DFT results

Compound & Space group & observed & Method & Remark & Net magnetic moment [μB/atom] \\
\hline
Cu3TaSe2S2 & Cmm2, #35 & - & GGA-PBE & - & 0.0 \\
KCrSe2 & R3m, #160 & KCrSe2 (R-3m): saturation moment per atom = 0.6825 μB (in a saturating field, 2 K, vibrating-sample magnetometry) & r²SCAN & the magnetic order is undecided & 0.8 \\
AcAuZn & P6_3/mmc, #194 & - & GGA-PBE & - & 0.0 \\
titanium oxide sulfate & Pnma, #62 & - & HSE & - & 0.0 \\
KMnF5 & P4/mmm, #123 & - & r²SCAN & - & 0.0 \\
Ca2CrSbO6 & R3, #146 & Ca2CrSbO6 (P21/c): saturation moment per atom = 0.235 μB (polycrystal, 2 K, magnetization) & r²SCAN+U & - & 0.0 \\
chromic arsenate & Cmmm, #65 & - & r²SCAN+U+rVV10 & - & 0.0 \\
cesium hexaiodotellurate(IV) & Fm-3m, #225 & - & r²SCAN & - & 0.0 \\
MoAl5 & R-3c, #167 & - & GGA-PBE & - & 0.0 \\
LiCu3Se3 & P21/m & - & r²SCAN+rVV10 & - & 0.0 \\
zinc tantalate & P312, #149 & - & r²SCAN+rVV10 & - & 0.0 \\
Tl2CuAuTe2 & Pmn2_1, #31 & - & r²SCAN+rVV10 & - & 0.0 \\
CeV4B4 & Immm & - & r²SCAN & the magnetic order is undecided & 0.0 \\
Rb4EuSi2Te6 & C2, #5 & - & GGA-PBE & - & 0.5 \\
KSrTiNbO6 & Pmn2_1, #31 & - & r²SCAN & - & 0.0 \\
lithium metaborate & Aem2, #39 & - & r²SCAN & - & 0.0 \\
Gd4PdO7 & C2/m & - & r²SCAN & - & 0.0 \\
NaNb4O10 & Cmmm, #65 & - & r²SCAN & - & 0.0 \\
Sr2Ge3O8 & R-3m & - & HSE & - & 0.0 \\
Na3TmPb2Bi2 & Fmmm & - & GGA-PBE & 4f moments left out & 0.0 \\
LuPtAu & F-43m & - & GGA-PBE & - & 0.0 \\
Nb2CoRhB2 & Pmc21 & - & r²SCAN & - & 0.0 \\
Cs2AgNiF6 & P4/mmm, #123 & - & HSE & - & 0.0 \\
manganous iodide & P6_3mc, #186 & - & r²SCAN+U & - & 0.0 \\